DFT results

crystal & space group & system & experiment & method & result \\
\hline
ordered In0.5Al0.5P0.25Sb0.75 & P3m1, #156 & at the lattice parameters of In2Ga2PSb3 & - & DFT (r2SCAN) & lowest zone-centre optic mode frequency (negative when imaginary) 33.45 cm^-1 \\
SnGeSi & Imm2 & - & - & vdW-DF-cx & density of states N(E) averaged over approximately E_F ± 0.2 eV 0.472 states/eV per atom; ⟨v_F⟩ 11.57 10⁵ m/s \\
V3Al & P4/mmm, #123 & - & - & r²SCAN+rVV10 & density of states N(E) averaged over approximately E_F ± 0.4 eV 0.793 states/eV per atom \\
CuAg2O & C2/m, #12 & - & - & DFT (PBEsol) & bulk elastic modulus 127 GPa \\
Hg3PI3 & Pm, #6 & - & - & PET-OMAD-S (machine-learned potential) & bulk elastic modulus 17 GPa \\
WSTe & R3m & - & - & MACE-MPA-0+D3(BJ) (machine-learned potential) & volume per atom 21.2 Å^3/atom \\
CaAg5In & I-4m2, #119 & - & - & DFT (LDA) & density of states N(E) averaged over approximately E_F ± 0.2 eV 0.363 states/eV per atom \\
AuAg4 & I4/m, #87 & at p = 5 GPa & - & DFT (r2SCAN) & volume change -3.900 % \\
SbAsP6 & R3 & - & - & AFQMC & cohesive energy per atom 3.200 eV per atom \\
MgCu2SiTe4 & I-42m, #121 & - & - & DFT (PBEsol) & Debye temperature Θ_D from the average sound velocity 221.4 K \\
PdPtTe2O6 & P-1, #2 & - & - & hybrid DFT (HSE06) & computed VBM–CBM gap 2.01 eV \\
Bi2Se3 & P-3m1, #164 & - & Bi2Se3 (rhombohedral tetradymite, R-3m): band gap 0.22 eV (10 K, luminescence) & DFT (LDA) & computed E_g^dir 0.147 eV \\